Simulation summary

HSE06 predicts that a sheet of VOBrI (at the lattice parameters of NbOBrI) has a net spin moment of 0.2 Bohr magnetons per atom.
PBEsol gives HfWTi₂O₈ [No. 47] (+2.4% isotropic strain within the (001) plane) (remark: doubtful) a net spin moment of 0.1 Bohr magnetons per atom.
BLYP gives antiperovskite Mn₃GaC ((111)-layered antiferromagnetic order) a net spin moment of 0.0 Bohr magnetons per atom. Measurements on Mn3GaC (Pm-3m) find a saturation moment per atom of 0.6622 μB (powder, in a saturating field, 4.2 K, high-field magnetisation).
PBE predicts that SrMn2O4 [C2/c] (+1% uniaxial strain along [100]) has a net spin moment of 0.0 Bohr magnetons per atom.
PBE predicts that TaCrMoC3 [P3m1] (-1% biaxial strain in the (0001) plane) has a net spin moment of 0.3 Bohr magnetons per atom.
r²SCAN gives FeCoB2 [P21/m] (remark: doubtful) a net spin moment of 0.0 Bohr magnetons per atom.
PBEsol predicts that MnFePtCo9 [P3m1] has a net spin moment of 1.6 Bohr magnetons per atom.
PBEsol predicts that CrNbCSi [R3m] (at 4.5 GPa) has a net spin moment of 0.0 Bohr magnetons per atom.
PW91 predicts that WCo₂ [No. 164] has a net spin moment of 0.8 Bohr magnetons per atom.
WC gives hcp Ni [P63/mmc] a net spin moment of 0.6 Bohr magnetons per atom. When Ni (fcc, Fm-3m) is measured, the saturation moment per atom is 0.6 μB.
PBE gives MoFeB₂ [No. 26] (at the lattice parameters of CrFeB₂) a net spin moment of 0.3 Bohr magnetons per atom.
TPSS predicts that FeCo₃ [No. 25] (+1% (001) biaxial strain, out-of-plane dimension fixed) has a net spin moment of 1.8 Bohr magnetons per atom.
PBE predicts that Sc3Co5B2 [P4/mbm] has a net spin moment of 0.0 Bohr magnetons per atom.
PBEsol predicts that MnFeAs [No. 129] (+1.5% (001) biaxial strain, out-of-plane dimension fixed) has a net spin moment of 0.0 Bohr magnetons per atom.
PBEsol predicts that CdCo₃O₄ [No. 6] (remark: not the ground state) has a net spin moment of 1.1 Bohr magnetons per atom.
PBE predicts that Mn₂NiCuSb₂ [No. 160] (-0.8% [0001] uniaxial strain) has a net spin moment of 1.5 Bohr magnetons per atom.
rSCAN gives MnSe [No. 194] (+3.6% isotropic strain within the (112̄0) plane) (remark: not the ground state) a net spin moment of 2.4 Bohr magnetons per atom.
r²SCAN+rVV10 gives Mn₂AsBr [No. 156] (P = 3 GPa) a net spin moment of 0.0 Bohr magnetons per atom.
PBE+U predicts that Mg₃Ni₃VO₈ [No. 12] has a net spin moment of 0.5 Bohr magnetons per atom.
LDA gives beta-Co a net spin moment of 1.5 Bohr magnetons per atom. In experiments on it, the saturation moment per atom is 1.7 μB (fcc, approximate value).
LDA predicts that ScVTe4 [P-6m2] has a net spin moment of 0.1 Bohr magnetons per atom.
HSE06 gives FeGaO₃ [No. 155] (P = 4 GPa) a net spin moment of 0.0 Bohr magnetons per atom. As measured, FeGaO3 (orthorhombic Pc2_1n, Pna21) at ambient pressure has a saturation moment per atom of 0.09 μB (ceramic, 5 K, vibrating sample magnetometry).
PBE+U predicts that EuSc₂Se₄ [No. 62] has a net spin moment of 1.0 Bohr magnetons per atom.
PBE gives CsCl-type TiCo (-2.25% [111] uniaxial strain, lateral dimensions fixed) a net spin moment of 0.4 Bohr magnetons per atom.